## NbRuSi (space group P-6m2), +3% biaxial strain in the (10-10) plane
GW (G0W0@PBEsol) results
theoretical band gap E_g: 0.00 eV
observed: unstrained NbRuSi (TiFeSi type, oI36, Ima2): band gap 0 eV (a metal, no gap)

## GaB4As4Sb (space group Imm2, no. 44)
hybrid DFT (HSE06) results
theoretical band gap E_g: 0.72 eV

## rock-salt ZnO (space group Fm-3m, no. 225)
TASK results
theoretical band gap E_g: 2.39 eV
observed: ZnO (phase not stated): band gap 3.2 eV (probably optical gap)

## Li2SiF6 (space group P-31m, no. 162)
M05-2X results
theoretical band gap E_g: 15.44 eV

## HfZrPtS6 (space group P3m1, no. 156), +2.25% biaxial strain in the (0001) plane, other dimensions held
GLLB-SC results
theoretical band gap E_g: 1.63 eV

## Hg2Zn2Se3Te (space group Cm, no. 8), +2.4% biaxial strain in the (001) plane
M06-SX results
theoretical band gap E_g: 0.77 eV

## HfSeH2 (space group R3m), -2.25% biaxial strain in the (0001) plane, other dimensions held
GW (G0W0@HSE06) results
theoretical band gap E_g: 1.33 eV

## Cs2AgBiBr6 (space group Fm-3m, no. 225), at 4 GPa
HSE06@PBE results
theoretical band gap E_g: 1.91 eV
observed: Cs2AgBiBr6 (cubic double perovskite, Fm-3m) at ambient pressure: band gap 2.05 eV (powder, UV-Vis absorption)